CON₆ in Pnma, No. 62, (010) surface | r²SCAN+rVV10 | surface energy γ: 0.12 J m⁻²
RbAuTe in Pmma, No. 51 | r²SCAN+rVV10 | E_form: -0.74 eV atom⁻¹
wurtzite ZnSe in P6₃mc, No. 186 | r2SCAN | average volume per atom: 22.8 A^3/atom [experiment: volume 22.39 Å³/atom (diffraction)]
NaCl-type TmN | HSE06 (remark: 4f levels left out) | computed energy gap: 1.00 eV
K₃Mg₂H₇ in I4/mmm, No. 139 | HSE06 | computed energy gap: 4.52 eV
CdAsP in I2₁2₁2₁, No. 24 | r2SCAN | net magnetic moment μ: 0.00 μ_B/atom
Heusler Co₂MnSn | PBEsol | maximum atomic magnetic moment μ_max: 3.07 μ_B | magnetisation μ_0M: 1.14 T | absolute value of the spin polarization at E_F: 84 % | energy of the lowest non-ferromagnetic order relative to the ferromagnetic state: 120 meV per magnetic atom [experiment: ordered moment 4 μB (L2_1, for Mn); Co2MnSn (Fm-3m): saturation magnetisation 0.993 T (298 K, effective magnetisation, includes small anisotropy contribution; 100 nm film, ferromagnetic resonance)]
Zn₂SiTe₄ in I4̄, No. 82, light: 520, lifetime: 1, gap: HSE06, bands: semilocal | AMSET (on r²SCAN's bands) | electron drift mobility in the PV cell: 118.4 cm² V⁻¹ s⁻¹ | hole mobility μ_p in the solar cell: 126.2 cm² V⁻¹ s⁻¹
FeCo₄Al in C2/m, No. 12 | r2SCAN | E_form: -0.20 eV atom⁻¹
Y₃ZnN in Pnma, No. 62, (010) surface | r2SCAN | surface energy γ: 1.28 J m⁻²
VO in Pmmn, No. 59 | r²SCAN+U (remark: not an altermagnet) | maximum spin polarization of the current over all directions: 0.00 % | largest altermagnetic splitting between spin-up and spin-down bands: 0.00 eV | avg. altermagnetic splitting ΔE_avg: 0.000 eV
Cu₃Nb₂O₈ in P1̄, No. 2 | HSE06 | maximum atomic magnetic moment μ_max: 0.75 μ_B | magnetisation μ_0M: 0.00 T | energy of the lowest non-ferromagnetic order relative to the ferromagnetic state: -4 meV per magnetic atom [experiment: ordered moment 0.69 μB (triclinic, polar helicoidal magnetic phase, powder, for Cu, 1.6 K)]
rhombohedral BaCN₂, (415̄0) surface | r2SCAN | surface energy γ: 0.25 J m⁻²
La₅Sn₂O₁₂ in C2/m, No. 12 | r2SCAN | maximum atomic magnetic moment μ_max: 0.15 μ_B | magnetisation μ_0M: 0.04 T | absolute value of the spin polarization at E_F: 97 %
IrCu₃ in Pnma, No. 62 | r2SCAN | average volume per atom: 12.3 A^3/atom
YC in C2/m, No. 12 | optB86b-vdW | density: 4.71 g/cc | formation energy with respect to competing phases: 89 meV per atom | total DOS at the Fermi energy: 0.66 per eV per atom
MnSn in P6/mmm, No. 191 | r2SCAN | average volume per atom: 20.1 A^3/atom
Hg2ZnS3 in Cmc21 | DD-r²SCANH with spin-orbit coupling | DD-r2SCANH minimum direct gap minus fundamental gap: 0.00 eV
Cs2SnI6 in Fm-3m | r²SCAN+rVV10 | net magnetic moment μ: 0.00 μ_B/atom
ordered Sr₀.₅Ca₀.₅O in P4/mmm, No. 123 | r2SCAN | shear modulus G: 68 GPa | E: 168 GPa
YNiBC in P4/nmm, No. 129, (110) surface, spin-restricted | PBEsol | surface energy γ: 1.72 J m⁻²
CaPt₆Ga₄ in P6̄m2, No. 187, (112̄2) surface | r2SCAN | surface energy γ: 1.37 J m⁻²
NiTeO3 in Pnma | r²SCAN+U+rVV10 | average volume per atom: 11.6 A^3/atom
CaV3O6 in C2, double counting: fixed, bands: r2scan, kelvin: 600 | r²SCAN+DMFT at 600 K with a fixed double counting | magnetic-ion contribution to the states at the poorer edge of the DMFT gap (0 if there is no gap or a wide band sets it): 0.00 %